Computed values

MnFeGaGe2 (space group P3m1) by r²SCAN → volume per atom 15.3 Å3/atom
NaCo3Ru4O12 (space group Im-3), double counting: fixed, kelvin: 600 by PBEsol+DMFT at 600 K with a fixed double counting → minimum of the magnetic-ion character at the VBM and at the CBM (DMFT, 0 if gapless or if the gap is set by a wide band) 0.0 %
SrBiCuOSe2 (space group P21/m) by r²SCAN+rVV10 → crystal density 6.89 g/cm3, energy relative to competing phases 0 meV per atom, cohesion energy 4.14 eV/atom
Y2Rh3Sn5 (space group Cmc21) by r²SCAN → volume per atom 21.0 Å3/atom; vs expt.: volume 20.57 Å³/atom (diffraction)
RbGaZrF6 (space group Cmcm) by r²SCAN → computed energy band gap 4.87 eV
Hg6O3Br (space group P-1) by r²SCAN+D4 → crystal density 9.43 g/cm3
SrZn2P2 (space group P-3m1) by r²SCANh → computed energy band gap 1.57 eV; vs expt.: band gap 1.7 eV (powder, diffuse reflectance)
MnHfO3 (space group R3c) by r²SCAN → crystal density 7.82 g/cm3, energy relative to competing phases 29 meV per atom, cohesion energy 6.64 eV/atom
EuLu3Al4 (space group I4/mmm) by r²SCAN → compression modulus 63 GPa
hexagonal LiZnSb (space group P63mc) by r²SCAN → E_form -0.45 eV/atom
KNi2F6 (space group P-31m) by r²SCAN+rVV10 → cohesion energy 4.12 eV/atom
K2CrCl4F (space group P4/mmm) by r²SCAN+U → volume per atom 25.3 Å3/atom
GdScAu2 (space group Fm-3m) by r²SCAN → compression modulus 99 GPa
IO3 (space group P-1) by r²SCAN+rVV10 → net magnetic moment μ 0.00 μ_B/atom
CsCr2F6 (space group P212121) by r²SCAN+rVV10 → maximal altermagnetic spin-splitting energy 0.01 eV, avg. altermagnetic splitting ΔE_avg 0.002 eV, energy of the lowest non-altermagnetic order relative to the lowest altermagnetic order 0.0 meV per magnetic atom
tetragonal LaC2 by r²SCAN → volume per atom 17.1 Å3/atom; vs expt.: volume 16.95 Å³/atom (diffraction)
Ce2Ni3Zn14 (space group R-3m) by r²SCAN → crystal density 7.89 g/cm3, cohesion energy 2.55 eV/atom, Fermi-level density of states 0.50 per eV per atom
Zr4Os5Al (space group R-3m) by GGA-PBE → crystal density 13.15 g/cm3, energy relative to competing phases 19 meV per atom, cohesion energy 7.53 eV/atom, Fermi-level density of states 0.29 per eV per atom
CeYW2N6 (space group Cm) by r²SCAN (remark: the magnetic order is undecided) → net magnetic moment μ 0.00 μ_B/atom
Zr3Ni4Sb4 (space group I-42m) by GGA-PBE → volume per atom 20.5 Å3/atom
CrO2 (space group C2/m), element: Li by derived from the filling of voids (a learned potential's choice of filling) → Li insertion capacity 63 mAh/g
Li4Ni3Fe4O11 (space group P1) by r²SCAN+U → volume per atom 9.0 Å3/atom
MgMn5O8 (space group I-4m2) by r²SCAN+U → E_form -2.20 eV/atom
MgVMoO4 (space group Imma) by r²SCAN+U → crystal density 4.90 g/cm3, energy relative to competing phases 4 meV per atom